First-principles data

TaGe (F-43m)
functional: SCAN
mean atomic volume: 24.1 Å3/atom

LaLuY2O6 (P3m1)
functional: DFT-PBE
mean atomic volume: 14.1 Å3/atom

Pd3Cu3Sn2 (R-3m)
functional: PET-OMat-S (machine-learned potential)
mean atomic volume: 15.7 Å3/atom

VAsBr (Cmmm)
functional: MACE-MPA-0 (machine-learned potential)
remark: doubtful: it relaxed to a cell whose proportions differ from the given one's by over 8%
mean atomic volume: 23.4 Å3/atom

LaRh2InSb (I4mm)
functional: MACE-MPA-0 (machine-learned potential)
mean atomic volume: 22.6 Å3/atom

2H-SiC (P6_3mc)
functional: CHGNet 0.3.0 (machine-learned potential)
mean atomic volume: 10.5 Å3/atom
measured: volume = 10.34 Å³/atom (diffraction)

Heusler LiAg2Sn
functional: DFT-PBEsol
mean atomic volume: 17.6 Å3/atom
measured: volume = 17.90 Å³/atom (293 K, diffraction)

AsTe (Fm-3m), +1.6% uniaxial strain along [111]
functional: CHGNet 0.3.0 (machine-learned potential)
mean atomic volume: 26.1 Å3/atom

CuGaW2O8 (P2), -0.75% biaxial strain in the (100) plane
functional: DFT-PBEsol
mean atomic volume: 10.6 Å3/atom

otavite (CdCO3), +3% biaxial strain in the (0001) plane
functional: CHGNet 0.3.0 (machine-learned potential)
mean atomic volume: 12.2 Å3/atom
measured: unstrained CdCO3 (R-3c): volume = 11.39 Å³/atom (diffraction)

δ′-Ti2N (I41/amd), -1% biaxial strain in the (001) plane
functional: GFN1-xTB (tight binding)
mean atomic volume: 12.2 Å3/atom
measured: unstrained Ti2N (I41/amd): volume = 12.58 Å³/atom (diffraction)

HfTiO4 (Pc)
functional: DFT-PBE
mean atomic volume: 11.0 Å3/atom

BiTiO3 (Pm-3m)
functional: DFT-PBEsol
mean atomic volume: 12.1 Å3/atom

K3P (P6_3/mmc)
functional: CHGNet 0.3.0+D3(BJ) (machine-learned potential)
mean atomic volume: 34.1 Å3/atom

Cd2Zn4S3Te3 (Cm), +2% biaxial strain in the (001) plane
functional: MACE-MPA-0 (machine-learned potential)
mean atomic volume: 27.2 Å3/atom

TiNb4VN6 (Pmm2)
functional: DFT-PBEsol
mean atomic volume: 10.0 Å3/atom

Ni3GeSi2 (Pmm2)
functional: DFT-PBE
mean atomic volume: 12.3 Å3/atom

Mg2CdZnO4 (Pm)
functional: MACE-MPA-0 (machine-learned potential)
mean atomic volume: 13.3 Å3/atom

Sr3SnTiO7 (I4mm)
functional: rigid-ion Morse (force field)
mean atomic volume: 13.8 Å3/atom

CdZn4S4Se (R3m), +0.75% biaxial strain in the (0001) plane
functional: Stillinger-Weber (force field)
mean atomic volume: 21.6 Å3/atom

NaHS (P2_1/m)
functional: DFT (LDA)
mean atomic volume: 15.5 Å3/atom

Sc3Ga2AlN6 (Cm), -0.8% biaxial strain in the (100) plane
functional: DFT-PBE
mean atomic volume: 12.6 Å3/atom

beta-NaS (P6_3/mmc)
functional: PET-OMat-S (machine-learned potential)
mean atomic volume: 22.6 Å3/atom
measured: NaS (R-3m): volume = 26.23 Å³/atom (diffraction)

FePd6Ag (P4/mmm)
functional: EAM (force field)
mean atomic volume: 14.6 Å3/atom